DFT results

- VPd₅ (space group #65): SOGGA density of states N(E) averaged over approximately EF ± 0.2 eV 1.030 states/eV per atom, degree of spin polarisation around EF 21.62 %, largest on-site spin moment 0.460 μB
- BaMgLa₂O₅ (space group #71): GGA-PBEsol Debye temperature from elastic wave velocities 398.3 K
- AgCdInSe₃ (space group #9): SevenNet-l3i5+D3(BJ) (machine-learned potential) Hill-averaged shear modulus GH 11.19 GPa, Hill-averaged Young's modulus 31.19 GPa, frequency of the highest optical mode at Γ in the computed cell 212.5 cm^-1, relative energy taking the Cm atomic ordering with 71% unlike-species pairs as zero -0.702 meV/atom, isotropic Poisson ratio (VRH) 0.394, vL (polycrystal) 3.366 km s⁻¹
- La₂WO₆ (space group #31), biaxial ε∥ = -2.25%, (001) plane: r2SCAN meta-GGA maximum first-shell O–neighbour separation r_max 2.625 Å, out-of-plane strain normal to (001) 2.211 %
- NbCr₅ (space group #65): revTPSS (remark: doubtful: it includes the strain energy of another functional's geometry) ΔHf 0.11 eV/atom
- InGa5Te3Se3 (space group Cm), at 0.5 GPa: HSEsol computed lowest direct bandgap 1.521 eV
- LaFe₄Al₈ (space group #139), ferromagnetic: DFT-LDA density of states N(E) averaged over approximately EF ± 0.4 eV 0.690 states/eV per atom, degree of spin polarisation around EF -26.79 %, largest on-site spin moment 1.414 μB
- rock-salt TaC (space group Fm-3m): TPSS mean atomic volume 11.2 Å³/atom; vs experiment: volume 11.04 Å³/atom (diffraction)
- BaMgIn₃ (space group #119): PET-OMAD-S (machine-learned potential) mean atomic volume 28.5 Å³/atom
- MgTiH₆ (space group #148): DFT-LDA (remark: doubtful: it includes the strain energy of another functional's geometry) ΔHf 0.04 eV/atom
- ZnCl2, sheet, +0.75% biaxial strain in its plane: GGA-PBEsol IP 7.77 eV
- V₂CrMo₃Mn₆ (space group #107), at 1.5 gigapascals: GGA-PBEsol mean atomic volume 12.0 Å³/atom
- ZrNbCN (space group Pmma): r2SCAN meta-GGA maximum first-shell C–neighbour separation r_max 2.312 Å
- Ni₃AuCu₂Sb₂ (space group #38): r2SCAN meta-GGA D_calc 10.63 g/cm3, average nearest-neighbor distance 2.566 Å, cell length a 4.161 Å, unit-cell parameter b 5.836 Å, c 9.562 Å, avg. NN distance at the Sb site (12 neighbors) 2.767 Å
- CaCo2Ge2 (space group I4/mmm), on the lattice of CaCo2Sn2: r2SCAN meta-GGA net spin moment 0.25 μB/atom
- Cs₄Sn₂Cl₄IBr₃ (space group #38): r2SCAN meta-GGA mean atomic volume 40.8 Å³/atom
- Na₂ScAsSe₂S₂ (space group #10): PET-MAD-S 1.6 (machine-learned potential) ΔHf -1.25 eV/atom
- Mn₃STe₂ (space group #156), lattice fixed to that of Zn₃STe₂: MS1 density of states N(E) averaged over approximately EF ± 0.4 eV 0.422 states/eV per atom, degree of spin polarisation around EF -72.63 %, largest on-site spin moment 4.467 μB
- Mg₄Zn₂S₃Te₃ (space group #156): GGA-PBEsol bulk modulus B0 49 GPa
- Fe₉Al₂Ga (space group #15): HSE06 hybrid DFT (remark: doubtful: the cells may be in different spin or electronic states, so their differences needn't come from the stated change) density of states N(E) averaged over approximately EF ± 0.4 eV 0.356 states/eV per atom, degree of spin polarisation around EF -36.02 %, largest on-site spin moment 2.939 μB
- lithium barium orthosilicate (space group #121): HSE06 hybrid DFT CBM effective mass 0.50 m₀
- InSnO₃ (space group #162), biaxial ε∥ = -2.4%, (0001) plane: PBEsol+D3 energy difference ΔE with respect to the unstrained lattice 9.936 meV/atom, average in-plane stress (σxx + σyy)/2 (tensile > 0) -3.901 GPa
- RuNiPtTi (space group #216): DFT-LDA density of states N(E) averaged over approximately EF ± 0.2 eV 1.560 states/eV per atom, mean Fermi velocity ⟨vF⟩ 1.718 10⁵ m/s, degree of spin polarisation around EF -0.46 %, largest on-site spin moment 0.330 μB
- SrZn₃Ga (space group #107), ε_biax = +1.5% in the (110) plane, all other strains zero: r2SCAN meta-GGA density of states N(E) averaged over approximately EF ± 0.2 eV 0.429 states/eV per atom, energy difference ΔE with respect to the unstrained lattice 3.250 meV/atom, average in-plane stress (σxx + σyy)/2 (tensile > 0) 1.936 GPa
- Sc₅P₄S (space group #139): r2SCAN meta-GGA mean atomic volume 18.6 Å³/atom
- C8H7BrO2Ru (space group P-1), at 6 GPa: rVV10 (remark: doubtful: the cell isn't fully relaxed; without LO-TO splitting) highest phonon wavenumber at q = 0 (without LO–TO splitting) 3273 cm^-1
- Sr₈SnPbO₁₂ (space group #148), +2% [112̄0] uniaxial strain: r2SCAN meta-GGA onset of the high-absorption region (α ≥ 10/μm) 3.518 eV, spectral reflectance at 589 nm 11.72 %, refractive index at 589 nm 2.041, extinction coefficient at 589 nm 0.000, refractive index at 193 nm 2.042, extinction coefficient at 193 nm 0.914
- Sc₆Bi₂SbTe₃ (space group #12), biaxial ε∥ = -3%, (001) plane: r2SCAN meta-GGA maximum first-shell Bi–neighbour separation r_max 2.936 Å, out-of-plane strain normal to (001) 3.082 %
- Cu2MgCl4 (space group Aem2), at 1.5 GPa: PET-MAD-S 1.6 (machine-learned potential) mean atomic volume 21.0 Å³/atom
- MgZnPb₄Sn₂Se₄S₄ (space group #6), at 8 gigapascals: GGA-PBEsol mean atomic volume 21.7 Å³/atom
- TaAu₅ (space group #189): EAM (force field) (remark: without LO-TO splitting) highest phonon wavenumber at q = 0 (without LO–TO splitting) 117 cm^-1
- NiPtBi₃ (space group #11), +0.75% [001] uniaxial strain: r2SCAN+rVV10 density of states N(E) averaged over approximately EF ± 0.2 eV 0.474 states/eV per atom